| formula | space group | case | experiment | theory | result |
|---|---|---|---|---|---|
| Pb3SeTe2 | Cmmm, orthorhombic | at 2 GPa | - | r2SCAN | lattice parameter a 5.599 Å; lattice constant b 16.32 Å; c-axis length 3.808 Å; density 9.121 g cm⁻³; avg. NN distance rNN 3.236 Å; minimum first-shell coordination distance d_min of Pb 3.159 Å |
| In8Al2P8BiSb | Pm, monoclinic | +1% biaxial strain parallel to (010) | - | r2SCAN | lattice parameter a 7.383 Å; lattice constant b 4.209 Å; c-axis length 17.53 Å; density 4.774 g cm⁻³; avg. NN distance rNN 2.540 Å; minimum first-shell coordination distance d_min of Bi 2.670 Å |
| LaY2Co2B2O3 | I4/mmm, tetragonal | -0.5% biaxial strain parallel to (001) | - | r2SCAN | lattice parameter a 3.507 Å; c-axis length 20.41 Å; density 6.672 g cm⁻³; avg. NN distance rNN 2.076 Å; minimum first-shell coordination distance d_min of Y 2.522 Å; largest Y–ligand distance in the first coordination shell 2.858 Å |
| C4H12Br6O4Ta2 | P-1, triclinic | at 1 GPa | C4H12Br6O4Ta2 (P-1): a = 6.51, b = 7.174, c = 9.206 Å (100 K, X-ray diffraction, on the paper's own axes) | r2SCAN+D3(BJ) | lattice parameter a 6.288 Å; lattice constant b 7.089 Å; c-axis length 9.095 Å; density 4.179 g cm⁻³; avg. NN distance rNN 1.492 Å; minimum first-shell coordination distance d_min of O 1.404 Å |
| Sr2Au3AlGe4 | P-4m2, tetragonal | [001] axis strained uniaxially by +1.6% | - | r2SCAN | lattice parameter a 4.333 Å; c-axis length 11.31 Å; density 8.472 g cm⁻³; avg. NN distance rNN 2.751 Å; minimum first-shell coordination distance d_min of Al 2.659 Å; largest Al–ligand distance in the first coordination shell 2.659 Å |
| SO3 | P21/c | - | a = 6.2, b = 4.06, c = 9.31 Å (X-ray diffraction, on the paper's own axes), density 2.42 g/cm³ (asbestos-like form) | r2SCAN+D3(BJ) | lattice parameter a 6.034 Å; lattice constant b 4.036 Å; density 2.631 g cm⁻³; avg. NN distance rNN 1.458 Å; β (conventional cell) 109.7 deg; minimum first-shell coordination distance d_min of O 1.401 Å |
| α-NbPd3 | - | at 2 GPa | NbPd3 (I4/mmm) at ambient pressure: a = 3.87, c = 7.96 Å (diffraction) | r2SCAN | lattice parameter a 3.893 Å; c-axis length 8.004 Å; density 11.28 g cm⁻³; avg. NN distance rNN 2.753 Å; minimum first-shell coordination distance d_min of Pd 2.753 Å; largest Pd–ligand distance in the first coordination shell 2.792 Å |
| AlPO4 | P6422 | - | a = 5.029, c = 11.05 Å (high-quartz, high-temperature form); AlPO4 (phase not stated): density 2.56 g/cm³ (specific gravity) | r2SCAN | lattice parameter a 5.115 Å; c-axis length 11.26 Å; density 2.382 g cm⁻³; avg. NN distance rNN 1.554 Å; min. NN distance for Al 1.729 Å |
| Ba2Au4Zn3Ga | P-4m2, tetragonal | - | - | r2SCAN | lattice parameter a 4.742 Å; c-axis length 10.11 Å; density 9.699 g cm⁻³; avg. NN distance rNN 2.808 Å |
| RbLiGeF6 | P312 | +1% biaxial strain in the (11-20) plane | - | HSE06 | lattice parameter a 5.221 Å; c-axis length 6.140 Å; density 3.225 g cm⁻³; avg. NN distance rNN 1.947 Å; minimum first-shell coordination distance d_min of Li 2.041 Å; largest Li–ligand distance in the first coordination shell 2.069 Å |
| rutile magnesium fluoride | P4_2/mnm, tetragonal | -2% biaxial strain parallel to (001) | unstrained MgF2 (P42/mnm): density 3.18 g/cm³ (Irtran 1); unstrained MgF2 (sellaite, rutile type, P42/mnm): a = 4.61, c = 3.06 Å | r2SCAN | lattice parameter a 4.513 Å; c-axis length 3.076 Å; density 3.303 g cm⁻³; avg. NN distance rNN 1.937 Å; minimum first-shell coordination distance d_min of Mg 1.937 Å; largest Mg–ligand distance in the first coordination shell 1.985 Å |
| Yb2AgAuIn4 | Amm2, orthorhombic | - | - | r2SCAN | lattice parameter a 7.511 Å; lattice constant b 4.600 Å; c-axis length 10.81 Å; density 9.873 g cm⁻³; avg. NN distance rNN 2.898 Å; minimum first-shell coordination distance d_min of Ag 2.827 Å |